Compound & Symmetry & Case & Theory & Remark & Result & experiment \\
\hline
triclinic GeO2 & P1 & - & DFT (PBEsol) & - & lowest zone-center optical phonon frequency (negative if imaginary) 21.19 cm^-1; average ε_∞ 2.436; direction-averaged n(0) 1.561 & GeO2 (P42/mnm): electronic permittivity = 4.4 (along c); GeO2 (quartz, P3121): refractive index = 1.735 \\
RhIr7 & Fm-3m & - & BEEF-vdW & - & volume 15 Å³ per atom & - \\
orthorhombic Cs2AgAs & Cmcm & +3% biaxial strain in the (001) plane & DFT (PBEsol) & doubtful & static dielectric constant ε_0 13 & - \\
monoclinic Na2LaBiSe4 & P2/m & - & r2SCAN+D4 & - & average ε_∞ 6.887; direction-averaged n(0) 2.624 & - \\
cubic ScIr2Ga & Fm-3m & - & SCAN+rVV10 & - & average DOS within approximately ±0.2 eV of the Fermi level 0.078 states/eV per atom & - \\
tetragonal MoAs & P4/nmm & on the lattice of MoSi & DFT (PBEsol) & - & average DOS within approximately ±0.2 eV of the Fermi level 0.448 states/eV per atom; mean Fermi speed 6.016 10⁵ m/s; direction-averaged Drude plasma frequency 6.267 eV; Drude ħω_p (ab-plane component) 6.515 eV; Drude plasma frequency for light polarized along c 5.739 eV; orientationally averaged ρλ figure of merit 8.722 10⁻¹⁶ Ω m² & - \\
tetragonal Ta2Pb & I4/mmm & - & SOGGA & - & volume 19 Å³ per atom & - \\
trigonal InSbCl6 & P312 & - & rVV10 & - & volume 28 Å³ per atom & - \\
monoclinic In2AlGaAs2Sb2 & Pm & -3% biaxial strain in the (001) plane & DFT-LDA & - & volume 27 Å³ per atom & - \\
MoWFe8 & Cmmm & - & DFT-LDA & doubtful: it includes the strain energy of another functional's geometry & heat of formation 0.1 eV/atom & - \\
cubic LiNbF6 & Fm-3m & - & DFT-LDA & - & volume 14 Å³ per atom & - \\
trigonal SrH2CdO2Cl2 & P3m1 & - & MACE-MPA-0 (machine-learned potential) & - & heat of formation -1.7 eV/atom & - \\